First-principles data

rev-vdW-DF2 gives AuCl3 (gold(III) chloride) in No. 14 (4 GPa) a computed band-gap energy of 1.01 eV.

PBEsol gives HfTiCu in No. 129 (under biaxial strain of +1.5% in the (110) plane) a volume per atom of 16.6 Å³ per atom.

BEEF-vdW gives Sr3Ni2O5 in No. 65 (remark: doubtful: it includes the strain energy of another functional's geometry) an E_f of -1.99 eV per atom.

HSE06 gives CrPSiO in No. 26 (up-down-up-down spin configuration) a maximum atom-resolved spin moment of 3.938 Bohr magnetons.

HSE06+D3(BJ) predicts that ZrVS2Se2 in No. 187 (lattice parameters set to MoVS2Se2 values) has a computed band-gap energy of 0.00 eV.

PET-OMAD-S (machine-learned potential) gives WC-type tungsten mononitride an elastic Debye temperature θD of 415.3 K.

HSE06+D3 predicts that H8TiN2F6 in No. 164 (1 GPa) has a volume per atom of 8.1 Å³ per atom. When H8TiN2F6 (P-3m1) at ambient pressure is measured, the volume is 8.39 Å³/atom (diffraction).

r2SCAN+D3(BJ) gives ordered W0.75Mo0.25SeTe in No. 8 (ε_[100] = -1%, uniaxial) a volume per atom of 23.1 Å³ per atom.

PBEsol predicts that SrMg2Pt4Si4 in No. 121 (5 GPa) has a density of states within about 0.4 eV of the Fermi energy of 0.280 states/eV per atom.

HSE06 gives Li14Mn2O9 in P-3 (+1% biaxial strain in the (0001) plane) a volume per atom of 9.4 Å³ per atom.

HSE06 predicts that ordered Cu2GeSe1.5S1.5 in No. 25 (Pmm2-type order, 50% pairs of dissimilar atoms) has a computed band-gap energy of 0.00 eV.

PBEsol predicts that ZnRhSi2 in No. 59 has an E_f of -0.36 eV per atom.

PBEsol+DMFT gives MnCo3Al2 in No. 164 (ε_[0001] = +3%, uniaxial) a largest long-lived d-shell local moment in the paramagnetic state of 3.247 Bohr magnetons and a largest instantaneous d-shell moment m_inst of 3.466 Bohr magnetons.

HSE06+D3(BJ) predicts that CI3F in No. 62 (lattice parameters set to CBr3F values) has a conduction-band effective mass of 0.82 m_e.

PET-MAD-S 1.6 (machine-learned potential) gives Li2WF6 in No. 149 (remark: doubtful: it relaxed to a cell whose proportions differ from the given one's by over 8%) a volume per atom of 11.1 Å³ per atom.

PBEsol gives Ge7C in P-43m (+1.6% biaxial strain in the (111) plane) a volume per atom of 20.3 Å³ per atom.